Within PBEsol, CoAl4 in #139 is found to have an atomic volume of 14 Å^3/atom.
TiMoIr3Co3 in #115 (+1% biaxial strain parallel to (001)) was studied in PET-MAD-S 1.6 (machine-learned potential), where its atomic volume equals 13 Å^3/atom.
Within MACE-MPA-0 (machine-learned potential), Zr2FeBiTe2 in #115 is found to have an atomic volume of 23 Å^3/atom.
GaI3O9 in #173 (+2.4% biaxial strain parallel to (0001)) was studied in CHGNet 0.3.0 (machine-learned potential), where its atomic volume equals 15 Å^3/atom. When unstrained GaI3O9 (P63) is measured, the volume is 14.56 Å³/atom (290 K, diffraction).
InAlO3 in #221 was studied in WC, where its atomic volume equals 10 Å^3/atom.
Within PBE, Na2PtCl6 in Fm-3m is found to have an atomic volume of 26 Å^3/atom.
Ga6NAs5 in #156 was studied in MACE-MPA-0+D3(BJ) (machine-learned potential), where its atomic volume equals 21 Å^3/atom.
Within LDA, Ca2CdSb in Amm2 is found to have an atomic volume of 28 Å^3/atom.
FeOCl-type zirconium nitride bromide was studied in PBE+D3(BJ), where its atomic volume equals 21 Å^3/atom. As measured, it has a volume of 21.37 Å³/atom (diffraction).
Within EAM (force field), FePtNi2 in #65 is found to have an atomic volume of 11 Å^3/atom.
Within PBE, Li6MgI8 in #225 is found to have an atomic volume of 30 Å^3/atom.
Si2CGe in #115 (+1% biaxial strain parallel to (001)) was studied in PBE+D3(BJ), where its atomic volume equals 15 Å^3/atom.
ordered Cd0.5Hg0.5Te in #166 was studied in PET-MAD-S 1.6 (machine-learned potential), where its atomic volume equals 28 Å^3/atom.
Within PBE, ScSi2TaO8 in I-4m2 (-1% uniaxial strain along [001]) is found to have an atomic volume of 11 Å^3/atom.
pyrite-type palladium diselenide (+0.75% biaxial strain parallel to (110)) was studied in LDA, where its atomic volume equals 19 Å^3/atom. In the lab, unstrained PdSe2 (Pbca) shows a volume of 21.20 Å³/atom (diffraction).
TiNb2CN2 in #107 (ε_[001] = -0.8%, uniaxial) was studied in PBE, where its atomic volume equals 11 Å^3/atom.